When Al2GaIn2P5 (Cm, #8) is calculated with DFT-PBEsol, the static εr is 12.3.
We ran DFT-PBE on Al2SrSi2 (P-3m1, #164) and found that its DOS near EF (about ±0.4 eV) is 0.143 states/eV per atom.
When a (110) slab of CaC2-type lanthanum carbide (d_slab = 16.5 Å) is calculated with DFT-PBEsol, the mean NN distance is 1.737 Å, the slab thickness between the outermost nuclei is 13.80 Å and the closest atom–atom distance is 1.290 Å.
We ran DFT-PBE on Ta3SbN4O4 (Cm, #8) and found that its hole effective mass (harmonic mean over directions) is 1.141 m_0.
We ran DFT-PBEsol on the point defect Pb(Sn) in SnHfSr2O6 (I4/m, #87) (1 in every 4 substituted) and found that its a-axis lattice constant is 5.718 Å, its c-axis lattice parameter is 8.272 Å, its mean distance between the dopant and its 6 nearest neighbours is 2.129 Å and its ΔV/V (per-atom volumes) is 1.211 %.
We ran DFT (LDA) on a (010) slab of SrLiSb (Pnma, #62) (d_slab = 4.7 Å) and found that its electron affinity χ is 2.77 eV.
We ran HSE06@PBE on an ultrathin sheet of Sb2SeTe2 (R3m, #160) (layer number N = 1) (remark: doubtful) and found that its electron affinity χ is 3.82 eV.
When a (100) slab of Al2Sc2YN5 (C2/m, #12) (d_slab = 18.4 Å) is calculated with DFT-PBE, the mean NN distance is 2.063 Å, the slab thickness between the outermost nuclei is 17.21 Å and the closest atom–atom distance is 1.826 Å.
When BiSbTe2Se (R3m, #160) is calculated with r²SCAN+rVV10 (remark: doubtful: it includes the strain energy of another functional's geometry), the E_form is -0.23 eV atom⁻¹.
When a (110) slab of NiIrGeSi (Pmm2, #25) (d_slab = 6.8 Å) is calculated with r²SCAN+rVV10, the DOS near EF (about ±0.2 eV) is 0.389 states/eV per atom.
When In2GaScO6 (R3, #146) is calculated with DFT-PBEsol, the mass density is 6.330 g cm⁻³, the mean NN distance is 2.024 Å, the a-axis lattice constant is 5.320 Å, the c-axis lattice parameter is 14.14 Å, the mean Sc–neighbor distance (6 nearest neighbors) is 2.117 Å and the mean Ga–neighbor distance (6 nearest neighbors) is 2.021 Å.
When a (100) slab of Ca2Sr2SiGe (Pmn2_1, #31) (d_slab = 7.4 Å) is calculated with PET-MAD-S 1.6 (machine-learned potential), the surface energy is 0.84 J/m2.
We ran DFT-PBEsol on NiPd (R-3m, #166) (remark: doubtful: the k-mesh, or the interpolation on it, may be too coarse) and found that its magnetization M is 0.51 μ_B/atom.
When Ga6P5As (P3m1, #156) is calculated with DFT-PBEsol, the a-axis lattice constant is 3.869 Å and the c-axis lattice parameter is 18.96 Å.
We ran HSEsol on an ultrathin sheet of bismuth telluride chloride (P6_3mc, #186) (number of layers: 3) and found that its calculated bandgap energy is 0.83 eV. Experimentally, bulk BiTeCl (polar hexagonal layered, P63mc) has a band gap of 0.7 eV (optical spectroscopy).
We ran DFT-PBE on the point defect P(N) in MoTaN (P4/nmm, #129) (1 in every 8 substituted) and found that its DOS near EF (about ±0.4 eV) is 0.287 states/eV per atom.